DFT results

| Crystal | Space group | System | lab value | Method | Remark | Result |
|---|---|---|---|---|---|---|
| NaICl2 | C2/c | (001) biaxial strain, ε = -1% | - | MACE-MPA-0 (machine-learned potential) | without LO-TO splitting | highest optical phonon frequency at Γ 274 cm⁻¹ |
| Co2SrAs2 | I4/mmm | - | - | hybrid DFT (HSE06) | doubtful: it relaxed to a cell whose proportions differ from the given one's by over 8% | density of states within about 0.2 eV of the Fermi energy 0.313 states/eV per atom; spin polarization near the Fermi level 9.79 %; maximum atom-resolved spin moment 1.109 Bohr magnetons |
| Ti4N3O | Cmmm | - | - | DFT (LDA) | - | ΔE_f -2.40 eV atom⁻¹ |
| Ti2SSeTe2 | P3m1 | (0001) biaxial strain, ε = -1.2% | - | DFT (LDA) | - | calculated band gap 0.00 eV |
| Al3InP2As2 | R3m | (0001) biaxial strain, ε = +2% | - | r²SCAN-L | - | energy relative to the unstrained structure 8.554 meV per atom; mean in-plane stress σ_∥ (positive = tensile) 3.086 GPa |
| AlAg2La2 | Immm | same cell size and shape as Ca2Ag2Al | - | hybrid DFT (HSE06) | - | lowest Γ-point phonon frequency excluding acoustic modes (imaginary reported as negative) 65.04 cm⁻¹ |
| ZnLaN | P42/mmc | - | - | MACE-MPA-0 (machine-learned potential) | - | B_0 82 GPa |
| Y2CrN | C2/m | - | - | hybrid DFT (HSE06) | - | volume 20.8 A^3/atom |
| FeMn4 | I4/m | - | - | DFT (r2SCAN) | not the ground state; doubtful | ΔE_f 0.55 eV atom⁻¹ |
| MnCoNi10 | C2/m | - | - | DFT (r2SCAN) | - | lattice constant a 7.018 Å; unit cell dimension b 7.020 Å; lattice constant c 5.526 Å; mass density 9.017 g/cc; ⟨d_NN⟩ 2.453 Å; cell angle beta (conventional cell) 108.5 deg |
| PtZrHfTe5S | Cm | - | - | vdW-DF-cx | doubtful: it includes the strain energy of another functional's geometry | ΔE_f -0.70 eV atom⁻¹ |
| Pd5Hf | Cmmm | - | - | DFT (LDA) | - | density of states within about 0.2 eV of the Fermi energy 0.444 states/eV per atom |
| Rb2AsF5 | I4mm | - | - | PET-MAD-S 1.6 (machine-learned potential) | without LO-TO splitting | highest optical phonon frequency at Γ 601 cm⁻¹ |
| rock-salt NaBr | Fm-3m | -2% uniaxial strain along [110] | unstrained NaBr (Fm-3m): volume 26.65 Å³/atom (305 K, diffraction) | DFT (LDA) | - | volume 24.4 A^3/atom |
| Al2Zr | P6/mmm | - | - | SCAN | - | volume 17.9 A^3/atom |
| GdAgGa2Al | I-4m2 | - | - | PET-OMat-S (machine-learned potential) | - | B_0 76 GPa |
| CoCeGe3 | I4mm | uniaxial strain ε = +0.5% along [100] | unstrained CoCeGe3 (tetragonal BaNiSn3 type, I4mm): a = 4.32, c = 9.835 Å (300 K, powder X-ray diffraction) | DFT (r2SCAN) | - | lattice constant c 9.678 Å; mass density 7.755 g/cc; ⟨d_NN⟩ 2.454 Å; minimum distance from Ce to its nearest neighbors 3.094 Å; longest Ce bond length in the first coordination shell 3.471 Å; mean transverse strain ε_trans -0.130 % |
| GaInLi2Se4 | I-4 | at 1.5 GPa | - | DFT (r2SCAN) | - | volume strain ε_V -3.695 % |
| AgMgAsO4 | Cmcm | - | - | DFT-PBEsol | - | Hill shear modulus 40.01 GPa; modulus of elasticity (Hill average) 106.8 GPa; VRH Poisson's ratio 0.335; isotropic aggregate V_P 5.473 km/s; polycrystalline shear wave velocity 2.728 km/s |
| NiIrGeSi | Pmn21 | - | - | MS-PBEl | doubtful: it includes the strain energy of another functional's geometry | ΔE_f -0.49 eV atom⁻¹ |
| ZnIrMo2 | P4/mmm | - | - | AM05 | doubtful: it includes the strain energy of another functional's geometry | ΔE_f 0.04 eV atom⁻¹ |
| Au2GeS3 | Cc | - | - | hybrid DFT (HSE06) | - | calculated min. direct gap 1.716 eV; hole effective mass (harmonic mean over directions) 0.572 m_0 |
| KLuTe2 | R-3m | - | - | DFT-PBEsol | - | hole effective mass (harmonic mean over directions) 0.283 m_0; Hill shear modulus 19.51 GPa; modulus of elasticity (Hill average) 48.41 GPa; elastic constant C11 61.61 GPa; elastic constant C12 16.08 GPa |
| Sn2Hf | I4/mcm | - | - | hybrid DFT (HSE06) | - | density of states within about 0.4 eV of the Fermi energy 0.409 states/eV per atom |